Computed values

crystal & space group & system & theory & remark & result & observed \\
\hline
L1₂-ordered Pt$_{3}$Ag & - & - & SCAN & - & mean atomic volume 15.2 A^3/atom & volume = 14.83 Å³/atom (diffraction) \\
orthorhombic GaAlN$_{2}$ & Pmmn & +1.5% shear strain between [010] and [001] & PBEsol & - & softest optical mode frequency at q = 0 (negative if unstable) 151.6 1/cm; average lattice thermal conductivity at 300 K 16.12 W/m·K; mean phonon thermal conductivity κ$_{ph}$ at 300 K, excluding phonon-isotope scattering 16.21 W/m·K & - \\
HfCrSi2C4 & P3m1 & on the lattice of HfMoSi2C4 & WC & - & net magnetization 0.23 μB per atom & - \\
monoclinic Sc$_{3}$Tl$_{2}$InS$_{6}$ & C2/m & - & PBEsol & without LO-TO splitting & highest Γ-point phonon frequency 312 1/cm & - \\
hexagonal LaAl$_{3}$C$_{3}$ & P6$_{3}$/mmc & - & PBEsol & - & mean atomic volume 13.3 A^3/atom & - \\
orthorhombic Ta$_{2}$NbSi & Ama2 & -1% biaxial strain in the (010) plane & HSE03+SOC & - & computed electronic band gap 0.00 eV & - \\
orthorhombic Li$_{3}$SbSe$_{2}$S$_{2}$ & Fmm2 & - & HSE06 & - & ΔH$_{f}$ -0.91 eV per atom & - \\
tetragonal CsNaS & P4$_{2}$/mmc & - & mBJ & - & direction-averaged hole mass m$_{h}$ (harmonic mean) 2.342 m₀ & - \\
orthorhombic MgZn$_{3}$F$_{8}$ & Immm & - & SevenNet-l3i5+D3(BJ) (machine-learned potential) & - & G$_{H}$ 35.77 GPa; aggregate Young's modulus Y (VRH) 96.06 GPa; polycrystalline Poisson's ratio ν (Hill average) 0.343; polycrystalline longitudinal sound velocity 5.840 km s⁻¹; transverse sound velocity v$_{t}$ of the polycrystalline aggregate 2.857 km s⁻¹; Θ$_{D}$ (elastic) 420.1 K & - \\
tetragonal Li$_{2}$MgZnAs$_{2}$ & P$\bar{4}$m2 & - & HSE06 & - & computed electronic band gap 1.83 eV & - \\
hexagonal Sc$_{2}$AsTe & P6$_{3}$/mmc & -3% biaxial strain in the (0001) plane & r2SCAN & - & D(E) averaged from about 0.2 eV below to about 0.2 eV above E$_{F}$ 0.506 states/eV per atom; energy difference ΔE with respect to the unstrained lattice 18.94 meV per atom; average in-plane stress (tensile positive) -4.619 GPa & - \\
orthorhombic Mn$_{2}$B$_{2}$Si & Cmmm & - & HSE06 & - & computed electronic band gap 0.00 eV & - \\
tetragonal Fe$_{4}$Ag$_{5}$ & I4/mmm & - & r²SCAN+rVV10 & - & D(E) averaged from about 0.2 eV below to about 0.2 eV above E$_{F}$ 0.452 states/eV per atom; near-E$_{F}$ spin polarization -41.21 %; largest on-site spin moment 2.941 Bohr magnetons & - \\
Ga2Al4PNAs4 & Cm & - & HSE06 & - & computed electronic band gap 1.11 eV & - \\
orthorhombic Ga$_{3}$AlNSb$_{3}$ & Pmm2 & - & LDA & - & D(E) averaged from about 0.2 eV below to about 0.2 eV above E$_{F}$ 0.214 states/eV per atom & - \\
MgMn3OTe3 & C2 & - & PBEsol+SOC & - & net magnetization 0.00 μB per atom & - \\
cubic Ni$_{2}$SnO$_{4}$ & Fd$\bar{3}$m & on the lattice of Ni2GeO4 & r2SCAN & - & largest on-site spin moment 1.644 Bohr magnetons & - \\
triclinic Au$_{2}$InScSe$_{3}$S & P1 & - & HSE06 & - & computed minimum direct energy gap 1.968 eV & - \\
monoclinic TlGaSSe & C2/m & - & GW (G₀W₀@r²SCAN) & - & computed minimum direct energy gap 1.541 eV & - \\
Ge2Sn3S7Se3 & P3m1 & on the lattice of Ti2Sn3S7Se3 & rVV10 & - & softest optical mode frequency at q = 0 (negative if unstable) 14.60 1/cm & - \\
cubic Ba$_{2}$ZrTiO$_{6}$ & Fm$\bar{3}$m & - & PBE0 & - & computed minimum direct energy gap 4.637 eV & - \\
NaLiSn2Br6 & R3 & - & PBEsol & - & compression modulus 18 GPa & - \\
BaMg2AgGa & I4mm & - & PBEsol & doubtful: it relaxed to a cell whose proportions differ from the given one's by over 8% & D(E) averaged from about 0.2 eV below to about 0.2 eV above E$_{F}$ 0.851 states/eV per atom; unscreened plasma energy averaged over polarisation directions 4.571 eV; ab-plane unscreened plasma frequency 4.589 eV; ω$_{p}$ ∥ c 4.537 eV; direction-averaged ρλ 12.19 10⁻¹⁶ Ω m²; ρλ figure of merit for basal-plane transport 10.72 10⁻¹⁶ Ω m² & - \\
HfNb3Mo2N6 & P3m1 & - & r2SCAN & - & calculated density 9.582 g/cc; mean nearest-neighbour (NN) spacing 2.185 angstrom; lattice parameter a 2.969 angstrom; length of lattice vector c 16.65 angstrom; average distance from the Mo site to its 6 nearest neighbors 2.174 angstrom & - \\
orthorhombic NiCuAl & Cmcm & - & LDA & without LO-TO splitting & highest Γ-point phonon frequency 364 1/cm & - \\
rhombohedral NaAg$_{2}$TlCl$_{6}$ & R3 & - & PBEsol & - & mean atomic volume 24.3 A^3/atom & - \\
tetragonal CsIF & I4/mmm & - & PBEsol & - & electron band mass 0.86 m₀ & - \\
monoclinic Cd$_{5}$ZnSeS$_{3}$Te$_{2}$ & Cm & -1% biaxial strain in the (010) plane & HSE06 & - & computed minimum direct energy gap 1.458 eV; energy difference ΔE with respect to the unstrained lattice 1.376 meV per atom; average in-plane stress (tensile positive) -0.782 GPa & - \\
orthorhombic CaCdZn$_{2}$S$_{4}$ & Amm2 & +1.5% uniaxial strain along [100] & r²SCAN+D4 & - & computed electronic band gap 2.17 eV & - \\
orthorhombic Au$_{3}$Sn & Pmmn & - & PET-OMAD-S (machine-learned potential) & - & ΔH$_{f}$ -0.08 eV per atom & - \\
tetragonal VW$_{2}$ & I4/mmm & - & HSE06 & without LO-TO splitting & highest Γ-point phonon frequency 326 1/cm & - \\
rhombohedral trinickel carbide & - & - & RPA@r²SCAN & - & ΔH$_{f}$ 0.13 eV per atom & Ni3C (hexagonal, R-3c): formation enthalpy = 36 kJ/mol (298 K) \\